[r²SCAN+rVV10] rhombohedral CsTcCl₆ (R3̄, rhombohedral): volumetric mass density = 3.46 g/cm^3, E_coh per atom = 3.24 eV per atom, D(E_F) = 0.421 per eV per atom
[r2SCAN meta-GGA] cubic KAgPtF₆ (F4̄3m, cubic): volumetric mass density = 5.83 g/cm^3, E_coh per atom = 3.51 eV per atom
[r2SCAN meta-GGA] orthorhombic PmRe₄Si₂ (Cmmm, orthorhombic) (remark: 4f moments left out): total magnetic moment per atom = 0.00 μB per atom
[r2SCAN meta-GGA] tetragonal Co₆P (P4/mmm, tetragonal): maximum local moment m_max = 2.10 Bohr magnetons, μ_0M_s = 1.39 T, Fermi-level spin polarization magnitude = 66 %, min(E_non-FM) − E_FM = 310.8 meV per magnetic atom
[DFT (PBE)] stranskiite (CuZn₂(AsO₄)₂): maximum local moment m_max = 0.61 Bohr magnetons, μ_0M_s = 0.00 T, min(E_non-FM) − E_FM = -3 meV per magnetic atom
[HSE06 hybrid DFT] Cs2TlTaS4 (Aem2): theoretical minimum vertical gap between the valence and conduction bands = 3.55 eV
[r²SCAN+rVV10] tetragonal Ba₂ZnF₆ (I4/mmm, tetragonal): shear modulus μ = 33 GPa, Young's modulus E = 86 GPa
[optB86b-vdW] monoclinic SbTeI (C2/m, monoclinic): ΔH_f = -0.23 eV per atom; vs expt.: formation enthalpy = -55.9 kJ/mol (at 298 K, by electromotive force measurements)
[r²SCAN+U+rVV10] rock-salt NiO: maximum local moment m_max = 1.66 Bohr magnetons, μ_0M_s = 0.00 T, min(E_non-FM) − E_FM = -113 meV per magnetic atom; vs expt.: ordered moment = 1.9 μB (rhombohedrally distorted rocksalt, antiferromagnetic, for Ni, 7.7 K, neutron powder diffraction)
[r²SCAN+U] LiVTcO4 (Cm): ΔH_f = -2.19 eV per atom
[HSE06 hybrid DFT] CaThPt2Sb2 (P-4m2): theoretical energy gap = 0.47 eV
[r2SCAN meta-GGA] Pa4C3 (R-3m): ΔH_f = -0.45 eV per atom
[r²SCAN+rVV10] calcite-type CoCO₃: atomic volume = 9.1 A^3/atom; vs expt.: volume = 9.39 Å³/atom (diffraction)
[DFT (PBEsol)] MoSBr (F-43m), temperature: 300: largest eigenvalue of the κ_l tensor at 300 K (Peierls–Boltzmann equation, DFT-PBEsol) = 6.60 W/m-K, smallest principal value of the PBEsol BTE lattice thermal conductivity tensor at 300 K = 6.60 W/m-K, max/min anisotropy ratio of κ_lat at 300 K from Boltzmann transport calculations using the PBEsol functional = 1.00, directionally averaged isotopically pure lattice thermal conductivity κ_lat at 300 K from the Boltzmann transport equation with the PBEsol functional = 6.75 W/m-K, average phonon linewidth-to-frequency ratio at 300 K from the Boltzmann transport equation with PBEsol = 0.5 %, thermal-conductivity-weighted median phonon mean free path Λ_50 at 300 K (Boltzmann transport, PBEsol) = 65.0 nm
[r2SCAN meta-GGA] orthorhombic Ba₂Mn₂SbAs₃ (Imm2, orthorhombic): volumetric mass density = 5.64 g/cm^3, energy relative to competing phases = 11 meV per atom, E_coh per atom = 3.67 eV per atom
[r2SCAN meta-GGA] Rb4AuF5 (R-3m): atomic volume = 23.2 A^3/atom
[r2SCAN meta-GGA] hexagonal ScMgGa (P6̄2m, hexagonal): total magnetic moment per atom = 0.15 μB per atom
[r2SCAN meta-GGA] tetragonal Ta₄WSi₃ (I4/mcm, tetragonal): ΔH_f = -0.56 eV per atom
[r2SCAN meta-GGA] tetragonal RbZn₄InSb₄ (I4, tetragonal): atomic volume = 26.5 A^3/atom
[r2SCAN meta-GGA] LiTi4CrBi2 (I4/mcm): maximum local moment m_max = 1.82 Bohr magnetons, μ_0M_s = 0.08 T, Fermi-level spin polarization magnitude = 98 %, min(E_non-FM) − E_FM = 7 meV per magnetic atom
[r2SCAN meta-GGA] SnNb5Se8 (C2/m): atomic volume = 21.0 A^3/atom
[r2SCAN meta-GGA] cubic ThOsSe (F4̄3m, cubic): ΔH_f = -0.37 eV per atom
[r2SCAN meta-GGA] tetragonal Y₇Ni₂B₄C₇ (I4/mmm, tetragonal): atomic volume = 13.8 A^3/atom
[r2SCAN meta-GGA] cubic LiNi₇ (Fm3̄m, cubic): volumetric mass density = 8.29 g/cm^3, energy relative to competing phases = 1 meV per atom, E_coh per atom = 4.27 eV per atom, D(E_F) = 0.89 per eV per atom
[DFT (PBE)] orthorhombic HBSO₅ (I2₁2₁2₁, orthorhombic): ΔH_f = -1.45 eV per atom
[r²SCAN+rVV10] tetragonal LaOI (P4/nmm, tetragonal): atomic volume = 26.3 A^3/atom; vs expt.: volume = 26.12 Å³/atom (diffraction)
[r²SCAN+rVV10] orthorhombic PdSe₂ (Pbca, orthorhombic): volumetric mass density = 6.69 g/cm^3, energy relative to competing phases = 9 meV per atom, E_coh per atom = 3.60 eV per atom; vs expt.: density = 6.77 g/cm³ (distorted pyrite-type orthorhombic)
[r2SCAN meta-GGA] KOsO3 (P63/mmc): volumetric mass density = 6.91 g/cm^3, energy relative to competing phases = 15 meV per atom, E_coh per atom = 4.96 eV per atom
[r2SCAN meta-GGA] SrCaZnIn7 (P4mm): total magnetic moment per atom = 0.00 μB per atom
[HSE06 hybrid DFT] trigonal RbAl(SO₄)₂ (P3̄, trigonal): theoretical minimum vertical gap between the valence and conduction bands = 8.30 eV
[r2SCAN meta-GGA] CuZr3S6 (P1): atomic volume = 21.1 A^3/atom
[r2SCAN meta-GGA] rock-salt PbSe (Fm-3m): atomic volume = 29.5 A^3/atom; vs expt.: volume = 28.71 Å³/atom (diffraction)